Computed values

| formula | symmetry | system | functional | remark | result | measured |
|---|---|---|---|---|---|---|
| Ga5NPAs3 | Cm | (010) surface, 7.6 Å film | r²SCAN | - | computed E_g^dir 1.694 eV | - |
| Sc4PtIn3 | P4/mmm | (110) surface, 9.1 Å film | BEEF-vdW | doubtful | N(E) within ~0.2 eV of E_F 0.753 states/eV per atom | - |
| Ni3Sb | I4/mmm | - | r²SCAN | - | average volume per atom 12.6 Å3/atom | Ni3Sb (Pmmn): volume 13.02 Å³/atom (diffraction) |
| Y6PtIn2 | P-62m | V_In^×, 27-atom cell | vdW-DF2 | - | N(E) within ~0.4 eV of E_F 1.446 states/eV per atom | - |
| MgPb4S4Se | Imm2 | (100) surface, 8.1 Å film | GGA-PBEsol | - | specific surface energy 0.45 J/m2 | - |
| 15R-ZnS | R3m | - | BLYP | - | computed maximum bandgap in the neighbourhood of the Fermi energy 2.211 eV; computed E_gap (HOMO-LUMO) 2.211 eV | ZnS (phase not stated): band gap 3.66 eV (300 K, direct) |
| Ni2SiO4 | Fd-3m | Ca substituting for Ni, 1 in 16 | BEEF-vdW | - | net μ_spin per cell 30 μB; maximum atom-resolved spin moment 1.580 μB | - |
| ZrOTe | P4/nmm | sheet, 2 layers | GGA-PBEsol | - | effective mass of electrons 1.00 mₑ | - |
| CaInClBr2 | Cmcm | - | HSE | - | computed electronic band gap 4.04 eV | - |
| Fe13CoIr2 | P4/mmm | - | HSE | - | ΔE_f -0.20 eV/atom | - |
| MgCdZn4S2Se4 | P1 | - | GGA-PBEsol | - | ε_s 9.6 | - |
| TiNb3CN3 | Pm-3m | P_C, 1 in 4 | PET-OMAD-S (machine-learned potential) | - | energy of substitution 1.51 eV | - |
| CuSn2GaO4 (100) | C2/m | 11.3 Å film | HSE | - | specific surface energy 0.16 J/m2 | - |
| LuSeO3Cl | Pnma | - | HSE | - | computed E_g^dir 6.202 eV | - |
| YRhZn4 | F-43m | V_Rh^×, 24-atom cell, from the pure elements | PET-MAD-S 1.6 (machine-learned potential) | - | defect formation enthalpy ΔH_f 2.62 eV | - |
| Pt2Ni2Cu2Al9 | P-3m1 | Ga substituting for Al (next to 6 Ni), 1 in 27 | optB88-vdW | - | N(E) within ~0.4 eV of E_F 0.213 states/eV per atom | - |
| tetragonal YOCl (100) | - | 7.7 Å film | MACE-MPA-0 (machine-learned potential) | - | specific surface energy 0.67 J/m2 | - |
| Sb₂SnTe₄ | R3̄m | Re substitutional on Sn, 1-in-4 replacement | rVV10 | - | net μ_spin per cell 1 μB; maximum atom-resolved spin moment 0.688 μB | - |
| PtGaGe (110) | F-43m | 10.5 Å film | HSE | doubtful: it includes the strain energy of another functional's geometry | specific surface energy 1.09 J/m2 | - |
| ilmenite-type CuVO3 | R-3 | Fe_V, 1 in 8 | GGA-PBEsol | - | energy of substitution 3.91 eV | - |
| Ru7SSi8 | P1 | middle pair | r²SCAN+D3(BJ)-ATM | doubtful: a label or description may not fit the structure that was computed | pair binding energy (negative = bound) -0.978 eV | - |
| Ba2V5O9 | P4/mmm | - | r²SCAN | - | lattice parameter along the a axis 3.921 angstrom; cell length c 11.72 angstrom | - |
| SrScSb | P4/nmm | neutral Sr interstitial, 24-atom cell | r²SCAN | - | N(E) within ~0.4 eV of E_F 0.933 states/eV per atom | - |
| TiCoAl | I4mm | - | LDA | - | computed electronic band gap 0.00 eV | - |